compound & space group & system & functional & remark & result & experiment \\
\hline
RuCoSi4 & R-3m & at a pressure of 6 GPa & PBE & - & mean density of states in a window of roughly ±0.2 eV centred on EF 0.329 states/eV per atom & - \\
Pb3ZrTi2O9 & Pmm2 & under biaxial strain of +3% in the (100) plane, other dimensions fixed & LDA & - & calculated Eg (direct) 2.177 eV & - \\
B3 ZnO & - & -1% (111) biaxial strain & PBE & without LO-TO splitting & maximum zone-center phonon frequency (no LO-TO splitting) 370 1/cm & ZnO (P63mc): highest zone-centre phonon = 552 cm⁻¹ (the silent B1 mode, at 10 K, by inelastic neutron scattering, on a single crystal) \\
ordered Ge2.5Si0.5N4 & Pm & ε_[010] = +1.5%, uniaxial & HSE06@PBE & - & calculated Eg (direct) 3.670 eV & - \\